RPBE+D3(BJ) run on (111) vacancy-ordered double perovskite Cs2PbCl6 surface, 18.8 Å film finished: electron affinity = 5.36 eV
rev-vdW-DF2 run on HfPtSe4 (P-3m1), Br_Se (next to 3 Pt), 1 in 16 (remark: doubtful) finished: density of states within about 0.4 eV of the Fermi level = 0.227 states/eV per atom
DFT-r2SCAN run on (11-20) CoNi surface (P-6m2), 4.9 Å film finished: net magnetic moment = 1.36 μB per atom
rigid-ion Morse (force field) run on cubic BaSnO3 finished: longitudinal speed of sound in a polycrystal = 6.207 km/s, transverse speed of sound in a polycrystal = 3.581 km/s, elastic Debye temperature = 490.6 K [measured: longitudinal speed of sound 6150 m/s (cubic, single crystal, 298 K, flux-grown), transverse speed of sound 3.82 km/s (polycrystal, 95% dense, 295 K, ultrasonic pulse-echo), Debye temperature 522 K (ceramic, from elastic constants, 95% dense, ultrasonic pulse-echo)]
CHGNet 0.3.0+D3(BJ) (machine-learned potential) run on Cd2TeS (P-4m2) finished: energy of mixing from CdTe and CdS in the F-43m structure = 19.16 meV/atom
RPBE run on (110) MnSb4 surface (C2/m), 7.9 Å film finished: density of states within about 0.2 eV of the Fermi level = 0.527 states/eV per atom, spin polarisation near the Fermi level = 14.62 %, largest spin moment on one atom = 3.465 μB
DFT-HSE06 run on CdCl2-type MnCl2, nanosheet, 3 layers (remark: not the ground state) finished: net magnetic moment = 1.67 μB per atom
SevenNet-l3i5 (machine-learned potential) run on SiSe2 (Fdd2) finished: formation energy = -0.46 eV per atom [measured: SiSe2 (Ibam): formation enthalpy -180 kJ/mol (298 K, thermochemical tables)]
PET-MAD-S 1.6 (machine-learned potential) run on (110) tetragonal MoB surface, 6.6 Å film finished: surface energy = 2.68 J/m²
DFT (LDA) run on (10-10) Sn3STe2 surface (P-3m1), 3.7 Å film (remark: doubtful: it includes the strain energy of another functional's geometry) finished: surface energy = 0.61 J/m²
DFT-PBE run on CoPd (P-6m2) finished: density of states within about 0.2 eV of the Fermi level = 0.984 states/eV per atom, mean Fermi velocity = 3.466 10⁵ m/s, spin polarisation near the Fermi level = -72.64 %, largest spin moment on one atom = 1.984 μB [measured: CoPd (alloy, Fm-3m): ordered moment 2 μB (for Co, neutron diffuse scattering)]
TPSS run on ordered In0.25Al1.75NP (Cm), Ge_Al (site 7 of 7), 7.14% Ge finished: calculated widest gap near the Fermi level = 0.536 eV, calculated gap between filled and empty levels = 0.000 eV
PBE0@PBE run on AlN, (11-20) film, about 8 Å thick, with In for the outermost Al finished: calculated smallest direct gap = 2.681 eV
DFT-PBEsol run on ZrS3, nanosheet finished: ionization potential = 5.93 eV
PBE+D3 run on wurtzite BN, neutral H_i, 36-atom cell finished: net spin moment of the cell = 1 μB, largest spin moment on one atom = 0.296 μB
DFT-PBEsol run on Sc4Y2O9 (R3), neutral Vac_Y (7-fold site), 60-atom cell finished: net spin moment of the cell = 2.983 μB, largest spin moment on one atom = 0.421 μB